{"compound": "trigonal HfSeS", "space_group": "P-3m1", "method": "optB88-vdW", "electron effective mass m* [m_0]": 0.64}
{"compound": "cubic zinc oxide", "space_group": "F-43m", "system": "-1% (111) biaxial strain", "method": "PET-MAD-S 1.6 (machine-learned potential)", "atomic volume [Å³/atom]": 12, "measured": "unstrained ZnO (P63mc): volume = 11.90 Å³/atom (293 K, diffraction)"}
{"compound": "hexagonal ordered In0.5Ga0.5S", "space_group": "P-6m2", "system": "with the lattice vectors of InGaSe2", "method": "PET-OMat-S+D3(BJ) (machine-learned potential)", "lowest zone-center optical phonon frequency (negative if imaginary) [cm^-1]": 13.89}
{"compound": "tetragonal ordered CdS0.5Se0.5", "space_group": "P4/mmm", "method": "PBEsol", "length of lattice vector a [angstrom]": 3.905, "unit-cell parameter c [angstrom]": 5.529, "mass density [g cm⁻³]": 6.613, "mean nearest-neighbor separation [angstrom]": 2.762, "shortest Cd–neighbor distance in the first coordination shell [angstrom]": 2.762, "maximum first-shell bond length around cadmium [angstrom]": 2.765}
{"compound": "Hf3TiS8", "space_group": "P2/m", "method": "GLLB-SC", "harmonic mean of the directional hole effective masses [m_0]": 0.653}
{"compound": "monoclinic ScGaO3", "space_group": "C2/m", "system": "-2.4% (010) biaxial strain", "method": "PBE", "strain energy per atom [meV per atom]": 12.70, "average in-plane stress (σxx + σyy)/2 (tensile > 0) [GPa]": -6.743}
{"compound": "tetragonal Sr2HfPbO6", "space_group": "P4/mmm", "method": "PBEsol", "remark": "doubtful", "harmonic mean of the directional hole effective masses [m_0]": 0.562}
{"compound": "trigonal Pb3Si5", "space_group": "P3m1", "system": "with the lattice vectors of Pb3Ge5", "method": "PBE", "theoretical VBM–CBM gap [eV]": 0.0}